Calculated properties

Q: What does DFT-LDA give for Pb4HgS5 [I-4m2]?
A: The volume per atom is 32 Å^3/atom.

Task: estimate the MACE-MPA-0 (machine-learned potential) result for Ir4SiGe3 [I4mm].
Answer: lowest zone-centre optic mode frequency (negative when imaginary) 18.18 cm-1

Q: What does MACE-MPA-0 (machine-learned potential) give for sinoite (Si2N2O)?
A: The volume per atom is 12 Å^3/atom.
In experiments on it, the volume is 11.70 Å³/atom (diffraction).

Task: estimate the DFT (PBE) result for triclinic Si3GeP4SeO [P1].
Answer: effective mass of electrons 0.35 m0

Task: estimate the DFT (PBEsol) result for ZnGaPS [R3m].
Answer: volume per atom 20 Å^3/atom

Q: What does DFT (PBE) give for tetragonal BaNi2P2 [I4/mmm] (+1% biaxial strain parallel to (001))?
A: The lattice strain perpendicular to the (001) planes is -1.084 %.

Q: What does SevenNet-0 (machine-learned potential) give for rhombohedral ordered EuTe0.5Se0.5 [R-3m] (remark: without LO-TO splitting)?
A: The top zone-centre optical mode is 122 cm-1.

Task: estimate the HSE06@PBE result for tetragonal In2GaP3 [I-4m2].
Answer: calculated energy band gap 1.6 eV

Task: estimate the r2SCAN meta-GGA result for YNi2Si2 [I4/mmm] (+2.25% biaxial strain in the (001) plane).
Answer: density of states N(E) averaged over approximately EF ± 0.2 eV 0.529 states/eV per atom

Q: What does GW (G0W0 from PBE) give for orthorhombic SnGeSeTe [Pmn2_1] (+1.5% [100] uniaxial strain)?
A: The calculated energy band gap is 0.5 eV.

Q: What does PBE+D3(BJ) give for trigonal InGaAlP3 [P3m1] (+2.25% biaxial strain parallel to (11-20))?
A: The effective mass of electrons is 0.10 m0.

Q: What does HSE06@PBE give for RbKSn2O3 [R-3m] (-0.5% biaxial strain in the (0001) plane)?
A: The calculated energy band gap is 1.6 eV.